DFT results

ordered In1.25Al0.75NP in P3m1 by DFT-PBE -> lattice constant a 3.747 angstrom, c lattice constant 24.76 angstrom, mass per unit volume 4.605 g/cc, average nearest-neighbor distance ⟨dNN⟩ 2.219 angstrom, distance from indium to the closest atom in its first coordination shell 2.176 angstrom, maximum distance from In to its first-shell neighbors 2.466 angstrom
Sr2PdAu3Ge4 in Ibam, Ibam order with 50% unlike pairs by DFT-PBEsol -> E_f -0.58 eV/atom
VN in P63/mmc, +1% biaxial strain in the (0001) plane by GFN1-xTB (tight binding) -> average volume per atom 8.2 Å3/atom [experiment: unstrained VN (Fm-3m): volume 8.82 Å³/atom (293 K, diffraction)]
ordered Mo0.5W0.5Te2 in P-6m2 by DFT (LDA) (remark: doubtful: it includes the strain energy of another functional's geometry) -> E_f -0.19 eV/atom
gold (Au) by DFT-PBEsol -> electronic DOS in a window of about ±0.2 eV centered on the Fermi energy 0.283 states/eV per atom, mean Fermi speed 13.39 10⁵ m/s, GH 24.31 GPa, E_VRH 69.73 GPa, second-order elastic constant C11 194.6 GPa, second-order elastic constant C12 167.4 GPa [experiment: shear modulus 27 GPa (approximate value), Young's modulus 78.5 GPa (fcc, hard-drawn metal), C11 196 GPa (single crystal), C12 157 GPa (single crystal, 298 K, adiabatic)]
Si in C2/m by DFT-PBE -> d_min(Si–any atom) 2.330 angstrom
GaBAsSb in R3m by DFT-PBE -> transverse acoustic velocity vT in polycrystalline form 3.183 km s⁻¹, elastic-constant Debye temperature TD 378.9 K
HfTaSe4 in P2/m, under biaxial strain of +2.4% in the (100) plane, other dimensions fixed by PBE+D3(BJ) -> electronic DOS in a window of about ±0.2 eV centered on the Fermi energy 0.378 states/eV per atom, energy difference ΔE with respect to the unstrained lattice 12.33 meV atom⁻¹, direction-averaged in-plane stress σip (positive for tension) 3.463 GPa
In2Ga4AlP7 in Imm2 by PET-OMat-S+D3(BJ) (machine-learned potential) -> lowest optical-branch frequency at the BZ center (negative for an imaginary mode) 48.91 cm^-1
AuZr2 in I4/mmm by DFT (LDA) -> lowest optical-branch frequency at the BZ center (negative for an imaginary mode) 94.89 cm^-1
Al3As2Sb in P3m1 by DFT-PBEsol -> lowest optical-branch frequency at the BZ center (negative for an imaginary mode) 50.64 cm^-1
vanadium disulfide (VS2), two-dimensional crystal by DFT-PBEsol -> work function Φ 5.98 eV
Hf3SnSe8 in P-3m1 by r²SCAN+D3(BJ)-ATM -> electronic DOS in a window of about ±0.4 eV centered on the Fermi energy 0.118 states/eV per atom
strontium titanate (SrTiO3) in P63/mmc, under biaxial strain of +3.6% in the (0001) plane, other dimensions fixed by DFT-PBEsol -> hole effective mass (harmonic mean over directions) 1.573 m_e, direction-averaged in-plane stress σip (positive for tension) 11.33 GPa
B2 RuTi by DFT (LDA) -> electronic DOS in a window of about ±0.2 eV centered on the Fermi energy 0.261 states/eV per atom, mean Fermi speed 7.080 10⁵ m/s
SbBP2 in P3m1 by vdW-DF-C09 (remark: without LO-TO splitting) -> highest-frequency Γ mode without LO–TO splitting 794 cm^-1
CdZn5S3Se3 in Cm by GLLB-SC -> computed Eg 2.32 eV
ordered LiIn0.5Al0.5Te2 in I-4 by DFT (r2SCAN) -> computed minimum direct band gap 2.388 eV
K5CuSb2 in R-3m, -1.2% biaxial strain in the (0001) plane by vdW-DF-cx (remark: doubtful) -> hole effective mass (harmonic mean over directions) 1.110 m_e
CsKO in F-43m, (111) in-plane biaxial strain of +1.6% by DFT (LDA) -> lowest optical-branch frequency at the BZ center (negative for an imaginary mode) 130.0 cm^-1, ε∞ (isotropic average) 4.064
Ir3Ni2Si10 in I4/mmm by PET-OMat-S (machine-learned potential) -> E_f -0.45 eV/atom
K2CaC2O6 in R-3m, +4.5% uniaxial strain along [1-100] by DFT-PBEsol -> computed Eg 4.34 eV
ordered Ti0.5Zr0.5N in P-6m2 by DFT (LDA) -> average volume per atom 10.4 Å3/atom
CdHgSeTe in Pmm2, -2% biaxial strain in the (001) plane by DFT-PBEsol -> computed Eg 0.00 eV
ordered In0.75Ga0.25Te0.5Se0.5, two-dimensional crystal, in-plane uniaxial ε = +2%, ⊥ shortest lattice translation, other dimensions kept constant by DFT (LDA) (remark: doubtful) -> conduction band minimum below the vacuum level 4.62 eV
Fe2CoNiB2 in Cm by WC -> electronic DOS in a window of about ±0.2 eV centered on the Fermi energy 0.876 states/eV per atom, spin polarisation in the vicinity of the Fermi level -43.54 %, max. atomic spin moment ms 2.113 Bohr magnetons
C15 Au2Bi by DFT-PBEsol -> B0 122 GPa
ordered LuTa0.5Nb0.5O4 in P2, (010) in-plane biaxial strain of -2.4% by DFT-PBE -> lattice constant a 4.967 angstrom, lattice parameter b 5.716 angstrom, c lattice constant 5.139 angstrom, mass per unit volume 8.600 g/cc, average nearest-neighbor distance ⟨dNN⟩ 1.960 angstrom, distance from niobium to the closest atom in its first coordination shell 1.862 angstrom
spinel ZnNi2O4, (111) in-plane biaxial strain of +1.2% by DFT-PBE (remark: doubtful: the average over energy may be far from the value at the Fermi level itself, and can even change the other way) -> spin polarisation in the vicinity of the Fermi level 88.18 %
Ti2V3MoN6 in P3m1 by MACE-MPA-0 (machine-learned potential) (remark: without LO-TO splitting) -> highest-frequency Γ mode without LO–TO splitting 548 cm^-1
PtSeTe in P3m1, (10-10) in-plane biaxial strain of -1.2% by optB88-vdW -> average volume per atom 23.7 Å3/atom
YSbS3, sheet by DFT-PBE -> E_vac − E_VBM 6.16 eV